DFT results

Cs2Zn3N2Se (space group P6/mmm), at 3 GPa | DFT-PBE | unit cell dimension a 6.233 angstrom | lattice constant c 6.510 angstrom | crystal density 4.314 g/cc | mean nearest-neighbour distance 2.388 angstrom | min. N–1NN distance 1.799 angstrom | distance from N to its farthest first-shell neighbor 1.799 angstrom
HfSn$_{3}$F$_{10}$ (space group Pmmm), external pressure of 3 GPa | DFT-PBE | unit cell dimension a 3.738 angstrom | lattice constant b 6.749 angstrom | lattice constant c 7.499 angstrom | crystal density 6.360 g/cc | mean nearest-neighbour distance 2.312 angstrom | min. Hf–1NN distance 2.063 angstrom
NaRbGeAs$_{2}$ (space group Ima2) | DFT-PBE (remark: doubtful) | hole effective mass (harmonic mean over directions) 1.799 mₑ
VTaN$_{2}$ (space group P4/mmm) | DFT-PBEsol (remark: not the ground state; doubtful) | formation energy from the elements -1.10 eV atom⁻¹
ZrNiLi$_{2}$O$_{4}$ (space group C2/m), ε_[010] = -0.8%, uniaxial | PW91 | hole effective mass (harmonic mean over directions) 1.413 mₑ | max. atomic spin moment m$_{s}$ 1.527 μ_B | energy difference ΔE with respect to the unstrained lattice 0.532 meV atom⁻¹ | axial stress under uniaxial loading (tensile positive) -2.105 GPa
Sc$_{2}$LuLaO$_{6}$ (space group Pm), in the LaLuY$_{2}$O$_{6}$ lattice | mBJ | calculated min. direct gap 4.152 eV
VCsO$_{2}$ (space group P4/mmm) | MACE-MPA-0 (machine-learned potential) (remark: not the ground state) | C$_{44}$ 25.42 GPa | Poisson's ratio (Hill) 0.348 | aggregate compressional wave velocity V$_{P}$ 4.121 km s⁻¹ | polycrystalline shear wave velocity 1.989 km s⁻¹ | θ$_{D}$^el 250.4 K
ordered Cd$_{0.5}$Zn$_{0.5}$Te (space group P3m1), (0001)-plane biaxial strain: -3% | PET-OMAD-S (machine-learned potential) | wavenumber of the lowest-lying optical phonon at the Brillouin zone centre (negative if imaginary) 31.84 cm^-1
ordered Ge$_{0.25}$Si$_{0.75}$ (space group P$\bar{4}$m2) | DFT-PBEsol | volume per atom 20.6 Å³ per atom
RuCo (space group R-3m), +3.38% shear strain between [11-20] and [0001] | DFT-PBEsol (remark: not the ground state) | density of electronic states g(E) within roughly 0.2 eV on either side of the Fermi level 1.379 states/eV per atom | mean magnitude of the group velocity on the Fermi surface 4.051 10⁵ m/s | spin polarisation of the electronic states near the Fermi level -8.04 % | max. atomic spin moment m$_{s}$ 0.928 μ_B | energy difference ΔE with respect to the unstrained lattice 6.419 meV atom⁻¹ | tangential stress 5.095 GPa
Pd$_{3}$Fe (space group P4/mmm), in the FeCo$_{3}$ lattice | vdW-DF2 | density of electronic states g(E) within roughly 0.2 eV on either side of the Fermi level 0.740 states/eV per atom | mean magnitude of the group velocity on the Fermi surface 4.869 10⁵ m/s | spin polarisation of the electronic states near the Fermi level 0.52 % | max. atomic spin moment m$_{s}$ 2.493 μ_B [observed: unstrained Pd3Fe (Cu3Au type, Pm-3m): ordered moment = 2.86 μB (for Fe)]
In$_{2}$Sc$_{2}$YN$_{5}$ (space group R3m) | DFT-PBEsol | electron band mass 0.35 mₑ
WMoO$_{5}$ (space group Pmma) | DFT-PBE | density of electronic states g(E) within roughly 0.4 eV on either side of the Fermi level 0.260 states/eV per atom | spin polarisation of the electronic states near the Fermi level 7.09 % | max. atomic spin moment m$_{s}$ 1.014 μ_B
NiSe (space group Fm$\bar{3}$m), external pressure of 3 GPa | DFT-PBEsol | C$_{44}$ 16.76 GPa | Poisson's ratio (Hill) 0.377 | aggregate compressional wave velocity V$_{P}$ 5.016 km s⁻¹ | polycrystalline shear wave velocity 2.230 km s⁻¹ | θ$_{D}$^el 307.8 K
Sr$_{2}$NF (space group R$\bar{3}$m) | SevenNet-0 (machine-learned potential) | arithmetic mean of the Voigt and Reuss shear moduli 26.33 GPa | polycrystalline Young's modulus (Hill) 68.26 GPa | C$_{11}$ 100.9 GPa | C$_{12}$ 40.12 GPa | C$_{13}$ 32.65 GPa | C$_{33}$ 90.68 GPa
NbN (space group Fm-3m) | DFT-PBEsol | B$_{0}$ 335 GPa [observed: bulk modulus = 348 GPa]
Sn$_{3}$CdPb$_{2}$Te$_{6}$ (space group P4/mmm), ε_[110] = +1%, uniaxial | DFT-PBEsol | volume per atom 31.3 Å³ per atom
orthorhombic RuZrP, ε_[001] = +1%, uniaxial | DFT-r2SCAN | volume per atom 15.3 Å³ per atom
GaAl3Sb2As2 (space group Pm), +2% uniaxial strain along [010], other dimensions held | DFT-PBEsol (remark: without LO-TO splitting) | highest optical phonon frequency at Γ 342 cm^-1
CoTiGe$_{2}$ (space group P4/mmm) | MACE-MPA-0 (machine-learned potential) | volume per atom 13.9 Å³ per atom
VTa$_{5}$N$_{3}$ (space group Cm) | RPBE | density of electronic states g(E) within roughly 0.2 eV on either side of the Fermi level 0.409 states/eV per atom
ordered Ga$_{0.5}$In$_{0.5}$As (space group P3m1) | DFT-PBEsol | volume per atom 25.5 Å³ per atom
WC-type VN (space group P-6m2) | PET-MAD-S 1.6 (machine-learned potential) | arithmetic mean of the Voigt and Reuss shear moduli 259.6 GPa | polycrystalline Young's modulus (Hill) 603.8 GPa | C$_{11}$ 623.9 GPa | C$_{12}$ 140.6 GPa | C$_{13}$ 84.30 GPa | C$_{33}$ 830.4 GPa [observed: VN (NaCl type, Fm-3m): shear modulus = 142 GPa, Young's modulus = 357 GPa]
AlCuTi (space group I4mm), in the NiCuAl lattice | RPBE | density of electronic states g(E) within roughly 0.2 eV on either side of the Fermi level 0.697 states/eV per atom | mean magnitude of the group velocity on the Fermi surface 2.858 10⁵ m/s